r2SCAN+rVV10 gives Bi1 Mn1 Na1 in #129 a site magnetic moment (max.) of 4.25 μB, a μ_0M_s of 0.00 T and an energy gain of the FM state over the most stable alternative spin configuration of -292 meV per magnetic atom. When it is measured, the ordered moment is 4.5 μB (for Mn, give or take 0.1, at 16 K, by neutron diffraction).
r²SCAN gives LiBO2 in P3121 a crystallographic density Dx of 2.94 g cm⁻³ and a cohesion energy of 5.79 eV per atom. When LiBO2 (phase not stated) is measured, the density is 2.18 g/cm³ (298 K, monoclinic).
PBEsol, harmonic gives Li2MgTiO4 in P4/nmm a lowest Γ-point optical phonon frequency (PBEsol, negative if imaginary) of -68 cm-1, a highest Γ-point phonon frequency without LO-TO splitting (PBEsol) of 780 cm-1, a min ωph(q) over cell-doubling q (PBEsol, < 0 if imaginary) of -69 cm-1, a GGA-PBEsol frequency of the leading phonon instability (negative, 0 if absent) of -69 cm-1 and a maximum phonon frequency (PBEsol) of 861 cm-1.
r2SCAN, on the structure from HSEsol gives Be2 Pd1 S3 in #131 an ε∞ (r2SCAN) of 7.32.
r2SCANh predicts that Ba4HfTi3O12 in R3m has a net spin moment of 0.00 Bohr magnetons per atom.
r²SCAN gives CsMnHfAsS2 in Cmcm a crystallographic density Dx of 5.35 g cm⁻³, a ΔE vs. competing phases of 44 meV atom⁻¹ and a cohesion energy of 4.48 eV per atom.
r²SCAN gives B2 Ir4 Ni1 Pt1 Sc2 in #127 (without spin polarization) a formation enthalpy of -0.70 eV per atom.
r²SCAN predicts that Cu1 Li2 S4 V1 in #82 has a r2SCAN-calculated ε_inf of 8.67.
r²SCAN predicts that Ge3 Hf3 Nb2 in #193 has a V/N of 18.1 Å³ per atom.
r2SCAN+rVV10 gives 1T-PtTe2 a net spin moment of 0.00 Bohr magnetons per atom.
r²SCAN gives Co8 Si1 in #139 a V/N of 10.8 Å³ per atom.
HSE06 predicts that Ba2 O6 Se1 Sr1 in #225 has a V/N of 14.6 Å³ per atom.
r2SCAN+rVV10 predicts that As2 Sr1 Tc2 in #139 has a crystallographic density Dx of 7.09 g cm⁻³, a cohesion energy of 4.84 eV per atom and an electronic DOS g(EF) of 0.576 per eV per atom.
r²SCAN gives Ni2 P2 Sr1 in #139 a crystallographic density Dx of 5.27 g cm⁻³, a ΔE vs. competing phases of -1 meV atom⁻¹, a cohesion energy of 4.45 eV per atom and an electronic DOS g(EF) of 0.59 per eV per atom.
r²SCAN predicts that Bi2 Mn5 O12 in #148 (remark: the magnetic order is undecided) has a site magnetic moment (max.) of 3.88 μB, a μ_0M_s of 0.34 T and an energy gain of the FM state over the most stable alternative spin configuration of -28 meV per magnetic atom.
r2SCAN+U gives Cr1 O4 Sb1 in #113 a site magnetic moment (max.) of 2.42 μB, a μ_0M_s of 0.00 T and an energy gain of the FM state over the most stable alternative spin configuration of -10 meV per magnetic atom.